DFT results

Compound, Space group, Theory, V/N [Å3/atom], measured
hexagonal-diamond Ge, "P6₃/mmc, No. 194", Tersoff (force field), 22.6, "Ge (Fd-3m): volume 22.64 Å³/atom (298 K, diffraction)"